formula & space group & case & theory & remark & result & experiment \\
\hline
(112̄0)-oriented BaBePH surface & #156 & 9.9 Å thick & rVV10+SOC & - & ionization potential (IP) 3.7 eV & - \\
(100)-oriented Cr₂As surface & #129 & 10.5 Å thick & MS0 & doubtful & work function Φ 4.2 eV & - \\
Cu2InAlS2Se2 & P1 & - & DD-RSH-CAM & - & calculated widest band gap in the vicinity of the Fermi level 2.096 eV; calculated E_LUMO − E_HOMO 2.096 eV & - \\
(100)-oriented Nb₄WSi₃ surface & #140 & 9.9 Å thick & MACE-MPA-0 (machine-learned potential) & - & γ_surf 2.4 J/m^2 & - \\
In2AlAs2Sb & I-4m2 & (100) surface, 10.8 Å film & HISS+SOC & - & calculated smallest valence-to-conduction band gap at the same k-point 1.441 eV & - \\
Hf3TaS7Se & P3m1 & Br substituting for S (site 4 of 7), 1 in 28 & rVV10 & - & ΔE_sub -0.4 eV & - \\
BaLa8Ir4 & C2/m & - & MACE-MPA-0 (machine-learned potential) & - & frequency of the lowest Γ-point optical mode (negative values denote imaginary frequencies) 18.46 cm-1 & - \\
(001)-oriented GdAg₂ surface & #139 & 13.9 Å thick & DFT-HSE06 & - & work function Φ 4.3 eV & - \\
CaMg2Rh & Pnma & neutral Mg-on-Ca antisite, 32-atom cell & SCAN+rVV10 & - & DOS within ~0.4 eV of E_F 0.450 states/eV per atom & - \\
ErH₂O₂Cl & #11 & - & DFT-HSE06 & - & calculated widest band gap in the vicinity of the Fermi level 5.683 eV; calculated E_LUMO − E_HOMO 5.683 eV; maximum site-projected spin moment 2.959 Bohr magnetons & - \\
Rh4Ni5 & I4/mmm & (100) surface, 15.5 Å film & DFT-PBEsol & - & γ_surf 2.8 J/m^2 & - \\
AgCuF₃ & #62 & - & DFT-r2SCAN & doubtful: it relaxed to a cell whose proportions differ from the given one's by over 8% & maximum site-projected spin moment 0.785 Bohr magnetons & - \\
(100)-oriented Cs₂CaClI₃ surface & #71 & 10.7 Å thick & DFT-PBEsol & - & ionization potential (IP) 5.5 eV & - \\
(010)-oriented V₃Mo₂Ru surface & #65 & 12.8 Å thick & DFT-PBEsol & - & DOS within ~0.2 eV of E_F 0.779 states/eV per atom & - \\
Tl₃AsSe₃ (thallium arsenic selenide) & #160 & neutral Se monovacancy, 28-site supercell & DFT-PBEsol & - & calculated E_LUMO − E_HOMO 0.232 eV & - \\
Li₂SnF₆ (lithium hexafluorostannate) & #136 & (001)-oriented surface, 4.6 Å thick & DFT-PBEsol & - & γ_surf 0.3 J/m^2 & - \\
CaLa2SbN & P4/mmm & - & DFT (LDA) & - & DOS within ~0.4 eV of E_F 0.625 states/eV per atom & - \\
Na2Nb2Se3S & P3m1 & (11-20) surface, 8.7 Å film & HISS & doubtful: it includes the strain energy of another functional's geometry & γ_surf 0.9 J/m^2 & - \\
Sr₂ZnTeO₆ & #12 & N substituting for O (5-fold site), 1 of 24 replaced & SevenNet-0+D3(BJ) (machine-learned potential) & - & ΔE_sub 4.8 eV & - \\
(110)-oriented CoNi₃Al₃ surface & #44 & 10.5 Å thick & DFT-r2SCAN & - & DOS within ~0.2 eV of E_F 0.572 states/eV per atom; spin polarization P close to the Fermi level -22.64 %; maximum site-projected spin moment 1.770 Bohr magnetons & - \\
Sc₆Zn₅Sn & - & film with its surfaces parallel to the (010) planes, t_film ≈ 7 Å, surface ∥ parent {110}_cubic, outermost Sc → Lu & HISS+SOC & - & DOS within ~0.2 eV of E_F 0.515 states/eV per atom & - \\
(100)-oriented ThCr2Si2-type ErFe₂Ge₂ surface & #139 & 3.9 Å thick & DFT-PBEsol & - & spin polarization P close to the Fermi level -66.97 %; maximum site-projected spin moment 2.416 Bohr magnetons & - \\
(110)-oriented Fe₄NiAl₅ surface & #123 & 8.1 Å thick & DFT-HSE06 & doubtful & work function Φ 4.6 eV & - \\
ordered InP₀.₆Sb₀.₄ & #5 & - & DFT-r2SCAN & - & calculated smallest valence-to-conduction band gap at the same k-point 0.488 eV & - \\
Cr₃MnO₈ & #8 & - & PET-OMat-S (machine-learned potential) & - & volume 12 A^3/atom & - \\
ordered In₀.₅Al₀.₅S & #12 & N substituting for S (2-fold site), 1 of 16 replaced & DFT-HSE06 & - & ΔE_sub 1.9 eV & - \\
ScGeSe & P4/nmm & (100) surface, 11.0 Å film & r2SCAN+rVV10 & - & γ_surf 1.3 J/m^2 & - \\
Mo₃InS₃ & #176 & - & PET-MAD-S 1.6 (machine-learned potential) & without LO-TO splitting & highest Γ-point phonon frequency 343 cm-1 & - \\
BeCdZn₂S₄ & #160 & neutral Cu interstitial defect, 32-site supercell & revM06 & - & calculated widest band gap in the vicinity of the Fermi level 2.727 eV; calculated E_LUMO − E_HOMO 0.000 eV & - \\
YBiO₃ & #15 & Pb substituting for Bi, 1 of 8 replaced & DD-r2SCANH & - & calculated widest band gap in the vicinity of the Fermi level 2.378 eV; calculated E_LUMO − E_HOMO 2.279 eV; net magnetic moment of the simulation cell (spin only) 1 Bohr magnetons; maximum site-projected spin moment 0.245 Bohr magnetons & YBiO3 (defective fluorite-type cubic, Fm-3m): smallest direct gap 3.6 eV (film, spectroscopic ellipsometry and optical transmission) \\
(110)-oriented VPd₂Cu surface & #123 & 5.8 Å thick & DFT-HSE06 & - & DOS within ~0.2 eV of E_F 0.592 states/eV per atom & - \\
(110)-oriented UCo surface & #199 & 13.2 Å thick & SOGGA & doubtful: it includes the strain energy of another functional's geometry & γ_surf 2.4 J/m^2 & - \\